Computed values

Within GGA-PBEsol, triclinic V2Mg2O7 ((010) biaxial strain, ε = -2%) is found to have an εs of 12. Measurements on unstrained V2Mg2O7 (P-1) find a static permittivity of 10.5 (polycrystal, microwave dielectric measurement). Ba2TeH2 [No. 139] was studied in GGA-PBEsol, where its εs equals 13. Sr6ZrO8 [Fm-3m] (+4.5% uniaxial strain along [111]) was studied in GGA-PBEsol, where its εs equals 17. Al6PAs4Sb [No. 25] was studied in GGA-PBEsol (remark: doubtful), where its εs equals 12. Within r²SCAN, SnTi2PbO6 [No. 38] ((001) biaxial strain, ε = +1.2%) is found to have an εs of 38. GaAl2BP4 [R3m] (-1.2% biaxial strain in the (0001) plane) was studied in r²SCAN, where its εs equals 10. Within GGA-PBEsol, β-Si3N4 [P63/m] (+3.38% shear strain between [0001] and [1-100]) is found to have an εs of 8. Experiment gives unstrained Si3N4 (P63/m) a static permittivity of 7.9 (ceramic, hot-pressed, at 10 GHz). Within r²SCAN, AgNa2Br3 [No. 139] is found to have an εs of 9.